Computed values

As measured, LaNi4Cu (P6/mmm) has a formation enthalpy of -143.1 kJ/mol (298 K). LaNi$_4$Cu (space group P-6m2, hexagonal) was studied in r2SCAN, where its energy of formation equals -0.2 eV per atom. Within r2SCAN, against HSE06's band edges, Sb on Si's site in Zn2GeSiP4 (space group I-4) is found to have a defect's donor level, below the conduction-band bottom of 0.23 eV and a defect's deepest level, from the nearer band edge of 0.23 eV. Within the study of a defect (r2SCAN, against HSE06's band edges), iron at the titanium position (Fe$_{\mathrm{Ti}}$) in PX-phase lead titanium oxide is found to have a defect's formation energy in mid-gap, under the growth that favours it of 0.21 eV. Within r2SCAN, V$_3$MoO$_6$ (space group R3, rhombohedral) is found to have a density of 5.57 g/cm³, an energy above competing phases of 35 meV/atom and a cohesive energy of 6.10 eV/atom. Experiment gives LaSi3N5 (P212121) an optical gap of 4.5 eV (as the onset of absorption, at an unstated temperature, by diffuse reflectance). LaSi$_3$N$_5$ (space group P2$_1$2$_1$2$_1$, orthorhombic) was studied in HSE06, where its calculated band gap equals 4.7 eV. Sr$_2$SnSe$_4$ (space group Ama2, orthorhombic) was studied in r2SCAN+rVV10, where its energy of formation equals -1.5 eV per atom. Zr$_2$V$_3$Si$_4$ (space group P2$_1$/c, monoclinic) was studied in r2SCAN, where its shear modulus equals 123 GPa and its Young's modulus equals 299 GPa. Within r2SCAN, Co$_2$P$_5$O$_{16}$ (space group P2/c, monoclinic) is found to have an energy of formation of -2.0 eV per atom. Within r2SCAN, Lu$_7$Nb$_8$MoC$_{16}$ (space group P-1, triclinic) is found to have a density of 9.55 g/cm³, an energy above competing phases of 16 meV/atom, a cohesive energy of 7.17 eV/atom and a states at Fermi level of 0.23 per eV per atom. The (001) surface of C3S2 (space group Cmce) was studied in r2SCAN+rVV10, where its surface energy equals 0.1 J/m². Sr$_2$SnO$_4$ (distrontium stannate) (space group P4$_2$/ncm, tetragonal) was studied in r2SCAN, where its elongation of the equilibrium shape equals 1, its flatness of the equilibrium shape equals 1.17, its share of the equilibrium shape on its main form of face equals 36 %, its mean surface energy of the equilibrium shape equals 1.02 J/m², its formation energy of a 5 nm particle equals -2.513 eV per atom and its sphericity of the equilibrium shape equals 0.89. In the lab, Cd0.25Zn0.75S (alloy, P63mc) shows a band gap of 3.2 eV (film, optical absorption). CdZn$_3$S$_4$ (space group P-43m, cubic) was studied in HSE06, where its calculated least direct gap equals 2.94 eV and its calculated band gap with spin-orbit coupling equals 2.92 eV. Within r2SCAN, La$_3$AlTe$_6$ (space group Cmc2$_1$, orthorhombic) is found to have a density of 5.50 g/cm³, an energy above competing phases of 17 meV/atom and a cohesive energy of 4.44 eV/atom. Within r2SCAN, Sc6Ir7Ga16 (space group Fm-3m) is found to have a density of 9.63 g/cm³, an energy above competing phases of 58 meV/atom, a cohesive energy of 4.82 eV/atom and a states at Fermi level of 0.52 per eV per atom. the Sc$_2$CO(10-14) surface (space group R-3m, rhombohedral) was studied in r2SCAN, where its work function equals 3.3 eV. Sc$_2$GaS (space group P6$_3$/mmc, hexagonal) was studied in r2SCAN+rVV10, where its elongation of the equilibrium shape equals 1.53, its flatness of the equilibrium shape equals 1, its share of the equilibrium shape on its main form of face equals 52 %, its mean surface energy of the equilibrium shape equals 1.15 J/m², its formation energy of a 5 nm particle equals -1.174 eV per atom and its sphericity of the equilibrium shape equals 0.93. the RuSi$_{15}$B$_8$P$_8$(22-3) surface (space group C2, monoclinic) was studied in r2SCAN (remark: may be polar), where its surface energy equals 1.6 J/m². Zn$_2$BeO$_3$ (space group Imm2, orthorhombic) was studied in r2SCAN, where its volume equals 10 Å³ per atom. Within r2SCAN+rVV10, Ba$_4$Sb$_4$Se$_{11}$ (space group Pnnm, orthorhombic) is found to have a volume of 30 Å³ per atom. In the lab, SrMoO3 (cubic perovskite, Pm-3m) shows a density of 6.127 g/cm³ (theoretical density). orthorhombic perovskite strontium molybdenum trioxide (space group Imma, orthorhombic) was studied in r2SCAN, where its density equals 6.08 g/cm³, its energy above competing phases equals -9 meV/atom, its cohesive energy equals 5.83 eV/atom and its states at Fermi level equals 0.30 per eV per atom. Fe$_3$GaSn$_2$ (space group P6/mmm, hexagonal) was studied in r2SCAN, where its density equals 7.66 g/cm³, its energy above competing phases equals 86 meV/atom, its cohesive energy equals 3.89 eV/atom and its states at Fermi level equals 0.31 per eV per atom. double perovskite Sr$_2$NiUO$_6$ was studied in r2SCAN+U+rVV10, where its energy of formation equals -3.0 eV per atom. Zr$_3$SiC (space group Cmcm, orthorhombic) was studied in r2SCAN, where its elongation of the equilibrium shape equals 1.03, its flatness of the equilibrium shape equals 1.16, its share of the equilibrium shape on its main form of face equals 39 %, its mean surface energy of the equilibrium shape equals 1.996 J/m², its formation energy of a 5 nm particle equals -0.606 eV per atom and its sphericity of the equilibrium shape equals 0.93. Within r2SCAN, CeAuZn (space group Pnma) is found to have a density of 10.15 g/cm³, an energy above competing phases of -31 meV/atom, a cohesive energy of 3.64 eV/atom and a states at Fermi level of 0.58 per eV per atom. Ba$_{16}$Zr$_7$WO$_{32}$ (space group P4/mmm, tetragonal) was studied in r2SCAN0 (remark: the magnetic order is undecided), where its largest atomic moment equals 0.88 μB and its magnetisation equals 0.03 T. As measured, BaDy2MnO5 (Pnma) has a volume of 14.22 Å³/atom (diffraction). Within r2SCAN+U, BaDy$_2$MnO$_5$ (space group Pnma, orthorhombic) is found to have a volume of 14 Å³ per atom. Pt$_2$Si (diplatinum silicide) (space group I4/mmm, tetragonal) was studied in RPBE (remark: −0.47 eV on another face), where its adsorption energy of H by RPBE equals 0.03 eV. Within PET-MAD, the Mn$_2$Ga$_3$(121) surface (space group P4/m, tetragonal) is found to have an adsorption energy of whole N2 by a learned potential, which relaxed the structures of -0.94 eV. Within HSE06, Na$_2$LaIO$_6$ (space group R-3, rhombohedral) is found to have a calculated least direct gap of 4.94 eV, a density of 4.91 g/cm³ and an energy above competing phases of 49 meV/atom. Within r2SCAN+rVV10, CaScSb (space group I4/mmm, tetragonal) is found to have a volume of 27 Å³ per atom. Within r2SCAN, GdZnGa (space group P63/mmc) is found to have a largest atomic moment of 7.20 μB, a magnetisation of 1.41 T, a size of the spin polarisation at Fermi level of 1 % and a lead of parallel spins over the best other order of 11 meV per magnetic atom. the BaIn(211) surface (space group Pm-3m, cubic) was studied in r2SCAN, where its work function equals 2.8 eV.